DFT results

At the HSE level, AgAl₃Ti₄ (I4/mmm) shows a theoretical bandgap energy of 0.0 eV.
According to GGA-PBEsol, Sc2O2Se (P-3m1) has an elastic-constant Debye temperature TD of 545.3 K.
At the evGW@r2SCAN level, MgSiPAs (I2₁2₁2₁) shows a theoretical direct gap Eg,dir of 2.100 eV.
According to r2SCAN+D3(BJ), ordered K₀.₅Na₀.₅ZrO₃ (Cm) (remark: doubtful) has a harmonic mean of the directional hole effective masses of 6.104 m_0.
According to GGA-PBEsol, CuAlS2 (P63/mmc) (+2.4% uniaxial strain along [11-20], other dimensions held) has a frequency of the lowest Γ-point optical mode (negative values denote imaginary frequencies) of 26.84 cm⁻¹, an ε∞ (isotropic average) of 6.965 and a polarization-averaged long-wavelength refractive index of 2.639. Experiment gives unstrained CuAlS2 (chalcopyrite, I-42d) a refractive index of 2.4.
At the GGA-PBEsol level, Sc2TiO (P63/mmc) (on the lattice of Sc2ZrO) shows a density of states within about 0.2 eV of the Fermi energy of 0.987 states/eV per atom.
According to LDA, Ti₂TaHfN₄ (Cmmm) has a volume of 10 Å3/atom.
According to SCAN+rVV10, Hf₃Te₂ (I4/mmm) (under uniaxial strain of +1.5% in the [100] direction) has a density of states within about 0.2 eV of the Fermi energy of 0.466 states/eV per atom, a total energy per atom referenced to zero strain of 1.326 meV atom⁻¹ and a uniaxial stress (tension positive) of 1.260 GPa.
According to GGA-PBEsol, Ta₂AlScO₈ (Cmmm) has a theoretical bandgap energy of 2.3 eV.
At the r²SCAN level, Cd₃SnSSe₃ (R3m) shows an enthalpy of formation of -0.6 eV per atom.
According to r²SCAN, barium selenide (BaSe) (P6₃/mmc) has a theoretical bandgap energy of 2.1 eV. Measurements on BaSe (Fm-3m) find a band gap of 3.58 eV.
According to r²SCAN, Ru₃CrTa₄N₄ (I4mm) has an enthalpy of formation of -0.7 eV per atom.